{"compound": "GeSi₃O₈", "space_group": "Immm, #71", "system": "ε_[010] = -4.5%, uniaxial", "method": "DFT-PBEsol", "σ_uniaxial (tensile > 0) [GPa]": -28.41}
{"compound": "Ga₂Te₅", "space_group": "I4/m, #87", "method": "DFT-PBEsol", "remark": "doubtful", "ε(0)": 25.4}
{"compound": "PbSiO3", "space_group": "Pm-3m", "system": "+1.6% biaxial strain in the (111) plane, other dimensions held", "method": "DFT-PBE", "remark": "without LO-TO splitting", "top zone-centre optical mode [cm-1]": 499}
{"compound": "Hg₆S₄SeTe", "space_group": "P3m1, #156", "method": "MACE-MPA-0 (machine-learned potential)", "bulk modulus [GPa]": 42}
{"compound": "Au₃Cu₄", "space_group": "Imm2, #44", "system": "ε_biax = -1% in the (001) plane", "method": "PET-OMAD-S (machine-learned potential)", "atomic volume [Å^3/atom]": 13.8}
{"compound": "In₃Ga₅N₈", "space_group": "Pm, #6", "method": "DFT-PBEsol", "direction-averaged hole mass mh (harmonic mean) [m_e]": 0.263}
{"compound": "Na₂H₆SnSe₆", "system": "ultrathin sheet", "method": "HSE06@PBE", "calculated lowest direct band-gap energy E_dir [eV]": 2.909}
{"compound": "cubic perovskite RbZnF3", "space_group": "Pm-3m", "method": "DFT-PBEsol", "electron effective mass [m_e]": 0.42}
{"compound": "SiC", "space_group": "P-6m2, #187", "method": "PET-OMAD-S (machine-learned potential)", "atomic volume [Å^3/atom]": 8.9, "observed": "SiC (R3m): volume 10.36 Å³/atom (diffraction)"}
{"compound": "Zn₄S₃Te", "space_group": "Cm, #8", "system": "ε_biax = -3% in the (001) plane", "method": "HSE06@PBE", "calculated lowest direct band-gap energy E_dir [eV]": 1.632}
{"compound": "In2TeS", "space_group": "Cm", "method": "DFT-PBEsol", "calculated energy gap [eV]": 0.77}
{"compound": "RbLiTaNbO₆", "space_group": "R3m, #160", "method": "DFT-PBEsol", "aggregate shear-wave velocity VS [km s⁻¹]": 2.730, "Debye characteristic temperature from elastic data [K]": 390.8}